1. TaWN2 (space group Pc): PBEsol density of states within about 0.4 eV of the Fermi energy 0.362 states/eV per atom, mixing energy relative to WN and TaN in the I41md structure -3.494 meV atom⁻¹
2. V4AuC3 (space group P63/mmc): PBEsol density of states within about 0.4 eV of the Fermi energy 0.554 states/eV per atom
3. Fe2CoPtB2 (space group Fmm2): r2SCAN density of states within about 0.4 eV of the Fermi energy 0.541 states/eV per atom, spin polarisation near the Fermi level -55.40 %, maximum spin magnetic moment on a single atom 2.620 μB
4. Nb3WSi2C6 (space group P3m1): SOGGA11 density of states within about 0.4 eV of the Fermi energy 0.453 states/eV per atom
5. Pt3ZrTeSe7 (space group P3m1): HSE06+D3(BJ) (remark: doubtful: the average over energy may be far from the value at the Fermi level itself, and can even change the other way) density of states within about 0.4 eV of the Fermi energy 0.186 states/eV per atom
6. Mg2RhIn3 (space group Pmma), neutral oxygen interstitial (O_i), 24-atom cell: r2SCAN+D3(BJ)-ATM density of states within about 0.4 eV of the Fermi energy 0.346 states/eV per atom
7. Mg3WPt12 (space group P4/mmm), Ca substituting for Mg (site 1 of 2), 1 in 6: HSE06 density of states within about 0.4 eV of the Fermi energy 0.503 states/eV per atom
8. Hf2Ni2Sn (space group P42/mnm), (100) facet, 3.5 Å film: HSE06 density of states within about 0.4 eV of the Fermi energy 0.750 states/eV per atom
9. Pd7Te (space group Fm-3m): HSE06 density of states within about 0.4 eV of the Fermi energy 0.900 states/eV per atom, isotropic shear modulus μ (Hill approximation) 23.16 GPa, Young's modulus (Voigt–Reuss–Hill average) 66.39 GPa, stiffness matrix element C11 174.4 GPa, stiffness matrix element C12 160.8 GPa, stiffness matrix element C44 49.24 GPa
10. Hf5Ga2C3 (space group C2/m), P substituting for C (site 2 of 2), 1 in 9: r2SCAN+SOC density of states within about 0.4 eV of the Fermi energy 0.259 states/eV per atom
11. LaPd6Cu6 (space group C2/m): PBEsol density of states within about 0.4 eV of the Fermi energy 0.335 states/eV per atom
12. CuAl2-type FeGe2: LDA density of states within about 0.4 eV of the Fermi energy 0.544 states/eV per atom, spin polarisation near the Fermi level -21.12 %, maximum spin magnetic moment on a single atom 1.558 μB; vs expt.: ordered moment 1 μB (for Fe, 4.2 K, approximate)
13. EuRhSi3 (space group I4mm): r2SCAN density of states within about 0.4 eV of the Fermi energy 1.032 states/eV per atom, spin polarisation near the Fermi level 71.77 %, maximum spin magnetic moment on a single atom 6.362 μB
14. ScZrSnC (space group P-3m1), niobium dopant on a scandium site (Nb_Sc), 1 in 8: r2SCAN (remark: doubtful: the average over energy may be far from the value at the Fermi level itself, and can even change the other way) density of states within about 0.4 eV of the Fermi energy 0.392 states/eV per atom
15. Mg4ZnIn5 (space group P-1), neutral interstitial magnesium (Mg_i), 30-atom cell: HSE06 (remark: doubtful: a label or description may not fit the structure that was computed) density of states within about 0.4 eV of the Fermi energy 0.329 states/eV per atom
16. Pd4Zn2SnGe (space group P4/mmm), neutral Zn vacancy (8-fold site), 32-atom cell: PBEsol density of states within about 0.4 eV of the Fermi energy 0.427 states/eV per atom
17. RhAg7 (space group Fm-3m), zinc dopant on a silver site (Zn_Ag) (next to 12 Ag), 3.57% Zn: rev-vdW-DF2 density of states within about 0.4 eV of the Fermi energy 0.439 states/eV per atom
18. La6Ir2CoAu (space group R3): r2SCAN+rVV10 density of states within about 0.4 eV of the Fermi energy 0.764 states/eV per atom
19. Pd5AuIn2 (space group I4/mmm), neutral Pd vacancy (next to 2 Au, 4 In and 6 Pd), 32-atom cell: MGGAC density of states within about 0.4 eV of the Fermi energy 0.391 states/eV per atom
20. BaPdGa6 (space group P4/mmm), lithium dopant on a palladium site (Li_Pd), 1 in 4: r2SCAN density of states within about 0.4 eV of the Fermi energy 0.293 states/eV per atom
21. ScZrRh6 (space group P4/mmm), neutral Sc vacancy, 32-atom cell: PBEsol density of states within about 0.4 eV of the Fermi energy 0.964 states/eV per atom
22. AlB2-type PuB2, nitrogen dopant on a boron site (N_B), 1 in 24: r2SCAN (remark: not the ground state; doubtful: the cells may be in different spin or electronic states, so their differences needn't come from the stated change) density of states within about 0.4 eV of the Fermi energy 0.784 states/eV per atom, spin polarisation near the Fermi level 56.24 %, total spin moment ms of the cell 47.87 μB, maximum spin magnetic moment on a single atom 4.177 μB
23. Hf3Zr2S8Te2 (space group P-3m1), neutral sulfur on the tellurium site (S_Te), 45-atom cell: r2SCAN+D3(BJ) density of states within about 0.4 eV of the Fermi energy 0.191 states/eV per atom
24. Zr3AlCN (space group P-3m1), Sn substituting for Zr (next to 3 C), 1 in 18: PBEsol density of states within about 0.4 eV of the Fermi energy 0.395 states/eV per atom
25. VZrCN (space group R-3m), neutral carbon monovacancy (v_C), 32-atom cell: r2SCAN+SOC (remark: doubtful: the average over energy may be far from the value at the Fermi level itself, and can even change the other way) density of states within about 0.4 eV of the Fermi energy 0.447 states/eV per atom
26. Sc4IrCu2Al (space group R-3m), tantalum dopant on a scandium site (Ta_Sc) (next to 3 Al, 4 Cu, 1 Ir and 6 Sc), 1 in 16: PBEsol density of states within about 0.4 eV of the Fermi energy 0.615 states/eV per atom
27. WSnS2Se2, isolated sheet: r2SCAN+SOC density of states within about 0.4 eV of the Fermi energy 0.337 states/eV per atom
28. MnPt5P (space group P4/mmm): WC density of states within about 0.4 eV of the Fermi energy 0.445 states/eV per atom, spin polarisation near the Fermi level 31.61 %, maximum spin magnetic moment on a single atom 4.077 μB; vs expt.: ordered moment 3.051 μB (for Mn, 9 K, powder neutron diffraction)
29. RuNi5 (space group Pmmn): r2SCAN+rVV10 density of states within about 0.4 eV of the Fermi energy 0.961 states/eV per atom, spin polarisation near the Fermi level -47.21 %, maximum spin magnetic moment on a single atom 1.576 μB
30. θ-TaN (space group P-6m2), rhodium dopant on a tantalum site (Rh_Ta), 1 in 18: r2SCAN density of states within about 0.4 eV of the Fermi energy 0.086 states/eV per atom
31. Zr3CuAl3Si2 (space group P31m), Pb substituting for Al, 1 in 9: r2SCAN+SOC density of states within about 0.4 eV of the Fermi energy 0.384 states/eV per atom
32. Al4Zr2C5 (space group R-3m), platinum dopant on an aluminum site (Pt_Al) (site 2 of 2), 6.25% Pt: r2SCAN density of states within about 0.4 eV of the Fermi energy 0.172 states/eV per atom